DFT results

compound & space group & case & functional & remark & result & experimental value \\
\hline
ordered Sn$_{0.5}$Ge$_{0.5}$Se & P2$_{1}$/m & nanosheet, 1 layer & rev-vdW-DF2 & doubtful & cleavage energy 0.5 J/m2 & - \\
CdI2-type MgCl$_{2}$ & - & nanosheet, 1 layer & LDA (VWN) & - & calculated E$_{gap}$ 5.7 eV & bulk MgCl2 (R-3m): band gap 9.2 eV \\
α-AlLiO$_{2}$ & - & (11$\bar{2}$0) slab, 5.7 Å film & HSE06@PBE & - & calculated E$_{gap}$ 5.2 eV & - \\
TaSe2 & P63/mmc & sheet, 2 layers & r2SCAN & - & work function Φ 5.5 eV & TaSe2 (P63/mmc): work function 5.5 eV (film, 4 layers, in-situ ultraviolet photoemission) \\